Simulation summary

compound & space group & method & result & expt. \\
\hline
L12 Zr3Al & - & r2SCANh & unit-cell edge length a 4.372 Å & a = 4.37 Å (L1_2) \\
RhGe & Pnma & r2SCAN+D3 & unit-cell edge length a 5.647 Å; lattice constant b 3.275 Å; lattice constant c 6.423 Å & a = 5.704, b = 3.215, c = 6.504 Å (orthorhombic MnP-type, Pnma setting, single crystal X-ray diffraction, on the paper's own axes) \\
pentaniobium trisilicide & I4/mcm, No. 140 & rVV10 & unit-cell edge length a 6.628 Å; lattice constant c 11.984 Å & a = 6.571, c = 11.889 Å (α, Cr5B3 type) \\
β-magnesium molybdate & C2/m, No. 12 & r²SCAN & unit-cell edge length a 10.289 Å; lattice constant b 9.276 Å; lattice constant c 7.042 Å; angle between the a and c axes 107.12 deg & - \\
Bi2MoO6 & P21/c & LDA & unit-cell edge length a 16.858 Å; lattice constant b 22.114 Å; lattice constant c 5.486 Å; angle between the a and c axes 90.34 deg & - \\
SbSeI & Pnma & PBEsol & unit-cell edge length a 8.600 Å; lattice constant b 4.096 Å; lattice constant c 10.515 Å & a = 8.698, b = 4.127, c = 10.412 Å (structure determination, on the paper's own axes) \\
orthoferrite TmFeO3 & - & HSE06+D3 & unit-cell edge length a 5.516 Å; lattice constant b 7.501 Å; lattice constant c 5.168 Å & a = 5.576, b = 7.584, c = 5.251 Å (diffraction, on the paper's own axes) \\
SrAuSi3 & I4mm, No. 107 & BLYP & unit-cell edge length a 4.552 Å; lattice constant c 10.171 Å & a = 4.409, c = 9.947 Å \\
Ba3ThSe7 & Imm2, No. 44 & PBE & unit-cell edge length a 5.868 Å; lattice constant b 12.594 Å; lattice constant c 9.618 Å & - \\
beta-silver iodide & - & SCAN & unit-cell edge length a 4.618 Å; lattice constant c 7.574 Å & a = 4.58, c = 7.49 Å (hexagonal, X-ray diffraction) \\
γ′-trinickel aluminide & - & rev-vdW-DF2 & unit-cell edge length a 3.546 Å & a = 3.561 Å (L1_2) \\
alpha-alane (aluminum hydride) & - & OFR2 & unit-cell edge length a 4.386 Å; lattice constant c 11.746 Å & a = 4.449, c = 11.804 Å (α) \\
titanium dibromide & P-3m1, No. 164 & r2SCAN0 & unit-cell edge length a 3.910 Å; lattice constant c 6.493 Å & a = 3.629, c = 6.492 Å (CdI2 type) \\
KBiSe2 & R-3m, No. 166 & revPBE+D3 & unit-cell edge length a 4.226 Å; lattice constant c 22.939 Å & a = 4.264, c = 23.029 Å (298 K, synchrotron powder diffraction) \\
half-Heusler TiPtSn & F-43m & r²SCAN & unit-cell edge length a 6.188 Å & a = 6.16 Å (diffraction) \\
ferroelectric lithium niobate & - & RPBE & unit-cell edge length a 5.252 Å; lattice constant c 14.186 Å & a = 5.147, c = 13.856 Å (298 K, stoichiometric composition, X-ray diffraction) \\
K2AgIn3Se6 & C2/c, No. 15 & B3LYP & unit-cell edge length a 12.093 Å; lattice constant b 12.042 Å; lattice constant c 21.827 Å; angle between the a and c axes 98.35 deg & - \\
B20 osmium monosilicide & - & PBE+D3 & unit-cell edge length a 4.740 Å & a = 4.729 Å (cubic FeSi type, 300 K) \\
B2 ScCu & - & PBE0 & unit-cell edge length a 3.263 Å & a = 3.256 Å (diffraction) \\
inverse spinel magnesium indium sulfide & Imma, No. 74 & r2SCAN+rVV10 & unit-cell edge length a 7.637 Å; lattice constant b 7.549 Å; lattice constant c 10.694 Å & - \\
YGa2 & P6/mmm & r2SCANh & unit-cell edge length a 4.168 Å; lattice constant c 4.151 Å & a = 4.217, c = 4.111 Å (AlB2 type) \\
rock-salt potassium fluoride & - & AM05 & unit-cell edge length a 5.373 Å & a = 5.347 Å (298 K) \\
KFeO2 & Pbca & PBEsol & unit-cell edge length a 5.540 Å; lattice constant b 11.098 Å; lattice constant c 15.767 Å & a = 5.577, b = 11.227, c = 15.89 Å (diffraction, on the paper's own axes) \\
L21 Fe2MnSi & - & optB86b-vdW & unit-cell edge length a 5.557 Å & a = 5.663 Å (L21, 298 K) \\
Heusler Co2FeGe & Fm-3m, No. 225 & optB88-vdW & unit-cell edge length a 5.728 Å & a = 5.743 Å \\
hexagonal PtSn & - & r²SCAN & unit-cell edge length a 4.140 Å; lattice constant c 5.474 Å & a = 4.111, c = 5.439 Å (NiAs type (B8), X-ray diffraction) \\
SrMgSnSe4 & Fdd2, No. 43 & PBEsol & unit-cell edge length a 21.595 Å; lattice constant b 21.856 Å; lattice constant c 13.337 Å & a = 21.76, b = 21.858, c = 13.406 Å (293 K, diffraction, on the paper's own axes) \\
Rb(H2SeO3)(HSeO3) & P212121, No. 19 & vdW-DF3-opt2 & unit-cell edge length a 5.892 Å; lattice constant b 6.166 Å; lattice constant c 17.707 Å & a = 5.899, b = 6.243, c = 17.909 Å (diffraction, on the paper's own axes) \\
delafossite PdCrO2 & - & optB86b-vdW & unit-cell edge length a 2.889 Å; lattice constant c 18.330 Å & a = 2.923, c = 18.093 Å (delafossite, 300 K, hexagonal setting, synchrotron X-ray powder diffraction) \\
La3CuGeSe7 & P63 & r²SCAN & unit-cell edge length a 10.784 Å; lattice constant c 6.198 Å & a = 10.62 Å (hexagonal) \\
tetragonal CsPb2Br5 & I4/mcm & LAK & unit-cell edge length a 8.712 Å; lattice constant c 15.224 Å & a = 8.476, c = 15.197 Å (powder XRD) \\
CaCuP2O7 & P21/c, No. 14 & revPBE & unit-cell edge length a 5.380 Å; lattice constant b 8.234 Å; lattice constant c 13.634 Å; angle between the a and c axes 110.68 deg & - \\